DFT results

ScAlCS [P63mc] | r²SCAN+rVV10 | formation energy -1.11 eV/atom
KB4O6Br [P3] | r2SCAN | calculated band-gap energy 3.78 eV
Zn dopant in GaN | VASP (PBE) | defect level position above Ev 0.2898 eV | hole capture barrier ΔEb 0.208 eV | log₁₀ of the hole capture coefficient Cp -6.48 cm³/s | DLTS peak temperature Tm 142 K
YBiO4 [P2/c], (11-1) surface | band alignment in G0W0 (on r²SCAN's bands) | G0W0 ionization potential of the most stable surface 8.10 eV | G0W0 electron affinity 5.82 eV
Ba3O(CO4) [Pnma] | r2SCAN | volume 15.9 Å³ per atom
SnS, doped with 10^18.8 cm⁻³ Tl, grown at 350 °C with anion share 1 | HSE (33% exact exchange) with charged-cell correction | acceptor ionization energy 0.00138 eV
Al/Si(110) interface with an interlayer of 1 atomic layers of AlP | PBEsol | midgap state density (log10) 13.99 per eV and cm² | W_sep 2.04 J m⁻²
Be4GaAsTe4 [Imm2], (010) surface | r²SCAN+rVV10 | γ_surf 0.54 J m⁻²
AgAlS2 [P3m1], (11-20) surface | r²SCAN+rVV10 | γ_surf 0.63 J m⁻²
AlSb–AlAs mixed crystal with 45% AlAs and Be impurities at a density of 10^17.4 cm⁻³ (growth conditions: 900 °C, anion share 0.25) | Our DFT code (r²SCAN) | log10 of the free hole concentration p in cm⁻³ 17.34 | log10 of the solubility limit in cm⁻³ 19.35 | dopant supersaturation -0.730 eV
BaSnAs2O6 [R-3m] | PBEsol | formation energy -1.80 eV/atom
CsAu4Sn4 [P3m1], (0001) surface | PBE | γ_surf 0.26 J m⁻²
BaSbO3 [Fm-3m] | r2SCAN | mass density 6.68 g/cm³ | ΔE vs. competing phases 70 meV atom⁻¹ | crystal binding energy relative to isolated atoms 4.82 eV/atom
GaSb grown at 425 °C (anion share 0) with Zn at a doping level of 10^17.5 cm⁻³ | VASP (PBEsol) | log10 of the free hole concentration p in cm⁻³ 19.50 | log10 of the compensating charge density in e/cm³ 13.32 | log10 of the solubility limit in cm⁻³ 20.32 | dopant supersaturation -0.612 eV
1700 °C-grown diamond (C) B-doped to 10^19.7 cm⁻³ | Our DFT code (r²SCAN) | log10 of the free hole concentration p in cm⁻³ 18.85 | log10 of the solubility limit in cm⁻³ 20.28 | dopant supersaturation -0.534 eV
Ba2Sc2O5 [Ima2] | r2SCAN | mass density 5.03 g/cm³ | ΔE vs. competing phases 33 meV atom⁻¹ | crystal binding energy relative to isolated atoms 6.33 eV/atom
GdNiGa4 [Cmcm] | r2SCAN | maximum magnetic moment on an individual atom 7.06 μ_B | Js 0.00 T | magnitude of the spin polarization at the Fermi level 0.0 % | energy of the lowest non-ferromagnetic order relative to the ferromagnetic state -8 meV per magnetic atom
BaAl6 [P42/mnm] | a learned potential, on a structure that the potential relaxed and DFT didn't | MLIP-relaxed volume (no DFT relaxation) 21.19 Å³ per atom | MLFF formation energy E_form of the MLFF-optimised structure without DFT re-optimisation -0.117 eV/atom | MLP-predicted formation energy with respect to competing phases for a structure relaxed by the MLP only, without DFT 99 meV atom⁻¹
Cu3Br2Cl [C2/m] | r²SCAN+rVV10 | volume 20.8 Å³ per atom
Li2MgGeO4 [P4122] | r2SCAN | formation energy -2.33 eV/atom
Ba5NiCuAg3 [Cmc21] | r2SCAN | volume 34.4 Å³ per atom
ZnSc2S4 [Fd-3m] | r2SCAN | formation energy -1.85 eV/atom
HfGeTe [P4/nmm] | r²SCAN+rVV10 | volume 22.9 Å³ per atom; vs expt.: volume = 21.22 Å³/atom (diffraction)
Tl3TaTe4 [I-43m], (110) surface | r²SCAN+rVV10 | semi-local DFT ionization potential (IP) 5.09 eV | semilocal EA 3.41 eV
zinc-doped CuGaS2 with a dopant concentration of 10^18 cm⁻³, grown at 400 °C with anion and copper shares of 1 and 1 respectively | Our DFT code (r²SCAN) | dopant supersaturation -0.443 eV
ThNi2B2C [I4/mmm] | r2SCAN | volume 11.4 Å³ per atom
Pb2BiF7 [Imm2] | r2SCAN | volume 15.5 Å³ per atom
Pd3Ru overlayer on Ru-covered Ir(111) (strain +2%) | Our DFT code (PBE) | d-band centre position Ed -2.43 eV | minimum exchange energy with the second layer 0.88 eV | vertical distance of OH above the scaling line -0.28 eV | oxygen reduction overvoltage 1.62 V
Cs2Li3InO4 [Ibam] | an optimally tuned hybrid with spin-orbit coupling | calculated band-gap energy 5.38 eV
Ca2PdTl [Fm-3m] | r2SCAN | calculated band-gap energy 0.00 eV
LiGaSnS4 [I-4] | HSE06 | calculated lowest direct bandgap 3.40 eV
CsNaPd4As4 [C2/m] | r2SCAN | formation energy -0.51 eV/atom